When PtZnAg2 (P4mm) (on the lattice of PtAuAg2) is calculated with r²SCAN, the average DOS within approximately ±0.2 eV of the Fermi level is 0.278 states/eV per atom, the Fermi velocity averaged over the Fermi surface is 10.67 10⁵ m/s, the direction-averaged ωp is 7.345 eV, the ωp (basal plane) is 7.357 eV, the free-carrier plasma energy in the c direction is 7.321 eV and the direction-averaged resistivity scaling figure of merit (ρ0λ) is 10.30 10⁻¹⁶ Ω m². When cubic intermetallic Nb₃Ir (Pm3̄n) (under biaxial strain of +1% in the (001) plane) is calculated with LDA, the average volume per atom is 16.7 Å3/atom. Experimentally, unstrained Nb3Ir (Pm-3n) has a volume of 16.89 Å³/atom (diffraction). We ran r²SCAN on tetragonal Zn₂GeSiSb₄ (I4̄2m) (remark: without LO-TO splitting) and found that its highest optical phonon frequency at Γ is 341 cm-1. We ran LDA on D022 NbNi₃ (uniaxial ε_[110] = +1%, ε⊥ = 0) and found that its average DOS within approximately ±0.2 eV of the Fermi level is 0.414 states/eV per atom, its Fermi velocity averaged over the Fermi surface is 4.098 10⁵ m/s, its strain energy per atom is 1.437 meV/atom and its σ (uniaxial, tension positive) is 3.888 GPa. We ran OFR2 on C49 TiSi₂ (under biaxial strain of +2% in the (100) plane) and found that its average volume per atom is 14.5 Å3/atom. Measurements on unstrained TiSi2 (Fddd) find a volume of 14.14 Å³/atom (diffraction). We ran r²SCAN on cubic strontium gold bismuth antimonide Sr₄Au₄BiSb₃ (P4̄3m) and found that its average DOS within approximately ±0.4 eV of the Fermi level is 0.089 states/eV per atom, its highest Γ-point phonon frequency of the simulation cell is 149.2 cm-1 and its alloy formation enthalpy from the F4̄3m parent compounds SrAuBi and SrAuSb is 1.477 meV/atom. When monoclinic NaHClBr (Cm) (under biaxial strain of +0.75% in the (100) plane) is calculated with r²SCAN, the lattice parameter along the a axis is 7.550 angstrom, the b lattice parameter is 4.427 angstrom, the cell parameter along the c axis is 6.727 angstrom, the ρ is 2.249 g cm⁻³ and the mean nearest-neighbour distance is 1.904 angstrom. We ran HSE06 on Rb2K2CdP2 (R-3m) and found that its calculated Eg^dir is 1.550 eV.